Calculated properties

compound  symmetry  case  method  remark  result  observed
Cu3PSe4  I-42m, #121  Cr_{Cu}, site 4d at 0 0.5 0.25, in the growth that favours it most  r2SCAN with HSE06 band edges  -  formation energy at the VBM for charge state +2 2.12 eV; formation energy at the VBM for charge state +1 1.40 eV; formation energy at the VBM for charge state 0 2.05 eV; formation energy at the VBM for charge state -1 3.36 eV; formation energy at the VBM for charge state -2 4.58 eV  -
NbIr3  Pm-3m, #221  (111)-oriented surface, NbIr3-terminated, with NbIr3 beneath  DFT (r2SCAN)  -  shift of the outer Nb atoms toward the vacuum, relative to the slab midplane -0.07 Å; shift of the outer Ir atoms toward the vacuum, relative to the slab midplane -0.07 Å  -
La3WO6(BO3)  P6_3, #173  (11-20)-oriented surface, La-terminated, with La and 2 O beneath  DFT (r2SCAN)  -  offset of occupied surface levels above the VB edge 0.12 eV; mean of the two principal surface stresses (tension positive) 0.3 N/m  -
Zn5Se4S  R3m, #160  (01-120)-oriented surface, Zn5Se4S-terminated, with Zn5Se4S beneath, from the bulk band edges  hybrid DFT (HSE06)  -  ionization energy 6.28 eV  -
Ho2Pd2In  P4/mbm  (110) surface, ending in Ho over 2 In and, on the other side, ending in Pd over Ho2Pd2  DFT (r2SCAN)  -  γ_avg 1.35 J m⁻²; half the trace of the mean surface stress tensor (tensile positive) 1.1 N/m  -
Fe2AlGe  Fm-3m  neutral Al vacancy, Al-rich  DFT (r2SCAN)  ends as Fe on Al's site beside a vacancy of Fe  formation enthalpy 0.27 eV  -
LaAlGe  I4_1md, #109  (101)-oriented surface, La-terminated, with Ge beneath  DFT (r2SCAN)  -  workfunction 2.44 eV  -
RbDyO2  R-3m, #166  Dy_{Rb}  r2SCAN with HSE06 band edges  further charges may be stable  number of unpaired spins in the +2 charge state (4f electrons not counted) 0.00; number of unpaired spins in the +1 charge state (4f electrons not counted) 1; number of unpaired spins in the -1 charge state (4f electrons not counted) 3  -
m-HfO2  -  C_{O}–V_{O} complex  DFT (r2SCAN)  -  lowest energy found at a separation of 4.81 Å relative to the nearest-neighbor pair (charge state 0) 1.38 eV  -
TiGeSi  Fdd2, #43  (001)-oriented surface, terminated by half a layer of Si, with Ge beneath  DFT (r2SCAN)  -  workfunction 4.49 eV  -
rutile MgF2  -  Li_{Mg}  r2SCAN with HSE06 band edges  further charges may be stable  unpaired electron number in the q = 0 state 1; unpaired electron number in the q = -1 state 0.00  -
TaRuPd2  P4/mmm, #123  (001)-oriented surface, terminated by half a layer of Pd, with TaRu beneath  DFT (r2SCAN)  -  surface energy σ 2.34 J m⁻²  -
K2ReOCl5  Pnma, #62  (011)-oriented surface, KCl-terminated, with Cl and O beneath  r2SCAN+rVV10  -  surface energy σ 0.18 J m⁻²  -
SnGe2Si  I-42d, #122  (110)-oriented surface, Ge-terminated, with SnSi beneath  DFT (r2SCAN)  -  shift of the outer Ge atoms toward the vacuum, relative to the slab midplane 0.36 Å  -
SiP  C2/m, #12  -  r2SCAN+rVV10  -  calculated direct band gap 1.30 eV  SiP (Cmc21): band gap 1.71 eV
CrNiP  Pnma  -  DFT (r2SCAN)  -  magnetic moment per atom 1.00 μ_B/atom  net moment 0.272 μB/atom (with 9.7% by weight of a second CrNiP phase, at 4.2 K, from an Arrott plot of magnetisation, on a polycrystal)
Cu3AsS4  Pmn2_1, #31  (100)-oriented surface, CuAsS2-terminated, with Cu2S2 beneath, from the bulk band edges  DFT (r2SCAN)  -  ionization energy 5.58 eV  -
La(Cu0.25Rh0.75)2Si2  I4/mmm, #139  randomly substituted solid solution  DFT (r2SCAN)  -  mean nearest-neighbor Cu–Si bond distance 2.42 Å; mean nearest-neighbor Rh–Si bond distance 2.42 Å  -
TiCr2AlC2  P6_3/mmc, #194  (10-10)-oriented surface, terminated by 0.5 Al (out of TiAl), with Cr (out of CrC), C (out of CrC), TiAl0.5 (out of TiAl) and CrC beneath  DFT (r2SCAN)  -  magnetic moment within the atomic spheres of the uppermost Cr atoms 1.93 μB  -
BaTeS3  Pnma  Cl on S's site, site 4c at 0.13 0.25 0.56  r2SCAN+rVV10 with HSE06 band edges  -  unpaired electron number in the q = +1 state 0.00; unpaired electron number in the q = 0 state 1; unpaired electron number in the q = -1 state 0.00  -
Cu3AsS0.417Se3.583  I-42m, #121  randomly substituted solid solution  DFT (r2SCAN)  -  ΔE_mix 2.5 meV atom⁻¹; solid-solution interaction parameter W 0.053 eV per shared site; crystallographic density Dx 5.54 g/cm3; relative volume of mixing ΔV_mix/V_Vegard 0.1 %  -
Y2S3  Pnma, #62  S_{i}  r2SCAN with HSE06 band edges  further charges may be stable  zero-phonon line for electron capture in charge state +1 0.78 eV; lattice relaxation energy for electron capture by the +1 charge state 0.72 eV; mean energy of the phonons coupled to electron capture by a center of charge +1 24 meV; lower bound on the Huang–Rhys factor S for electron capture in charge state +1 29.6; classical barrier for nonradiative electron capture in the +1 charge state 0.00 eV  -
CaF2  Pnma, #62  S_{F}, site 4c at 0.48 0.25 0.84  r2SCAN with HSE06 band edges  further charges may be stable  unpaired electron number in the q = +3 state 0.00; unpaired electron number in the q = +2 state 1; unpaired electron number in the q = +1 state 0.00; unpaired electron number in the q = 0 state 1; unpaired electron number in the q = -1 state 0.00  -
KV4O10  Cmcm, #63  -  DFT (r2SCAN)  -  magnetic moment per atom 0.00 μ_B/atom  -
CdTe  P6_422, #181  Te_{i}, in the growth that favours it most  r2SCAN+rVV10 with HSE06 band edges  -  defect formation energy at mid-gap 1.11 eV  -
HgZnTe (25.7% Hg)  F-43m, #216  randomly substituted solid solution  hybrid DFT (HSE06)  -  calculated Eg (with SOC) 1.31 eV; calculated bowing parameter b of the energy gap 0.64 eV  -
CeCr2Al20  Fd-3m, #227  (100)-oriented surface, terminated by 4 Al, with Al beneath and, on the other side, terminated by 2 Al, with CeAl4 beneath  DFT (r2SCAN)  -  γ_avg 1.18 J m⁻²; half the trace of the mean surface stress tensor (tensile positive) 2.3 N/m  -
Sr2CoWO6  P-1, #2  (001)-oriented surface, terminated by half a layer of Co, with O beneath, from the bulk band edges  r2SCAN+U  -  ionization energy 4.44 eV  -
AuAsSe  P21/c  -  hybrid DFT (HSE06)  -  calculated band gap energy Eg of the free-standing monolayer 1.37 eV  -
zinc-blende GaAs  F-43m, #216  B_{Ga}–H_{i} complex  hybrid DFT (HSE06)  -  binding energy (p-type limit, EF = Ev, isolated defects minus complex) 0.18 eV; binding energy (EF = Ev + Eg/2, isolated defects minus complex) 0.56 eV; binding energy (n-type limit, EF = Ec, isolated defects minus complex) 1.02 eV; binding energy (neutral defects, isolated defects minus complex) 1.10 eV  -
YSi  P2_1/m, #11  (0110)-oriented surface, Si-terminated, with Y beneath  DFT (r2SCAN)  -  mean of the two principal surface stresses (tension positive) 1.3 N/m  -
PdTiTe4  P2/m  -  r2SCAN+rVV10  -  local magnetic moment on Pd 0.04 μB; local magnetic moment on Ti 0.14 μB  -